Simulation summary

Compound & Space group & System & measured & Functional & Result \\
\hline
BiSbGeO$_{5}$ & Cm, #8 & +0.8% uniaxial strain along [001] & - & r2SCAN0 & calculated minimum direct band gap 4.829 eV; strain energy E$_{s}$ 0.358 meV/atom; uniaxial normal stress (compression negative) 0.951 GPa \\
ordered Mg$_{0.5}$Cd$_{0.5}$O & R-3m, #166 & - & - & PBEsol & calculated minimum direct band gap 1.844 eV \\
In4GaN5 & R-3m & on the lattice of Sc4GaN5 & Ga0.2In0.8N (alloy, P63mc): band gap 0.98 eV (film, 10 K, photoluminescence) & r2SCAN+D3(BJ) & calculated minimum direct band gap 1.591 eV \\
CuScCaTe$_{3}$ & Cmcm, #63 & - & - & r2SCAN & calculated minimum direct band gap 0.701 eV \\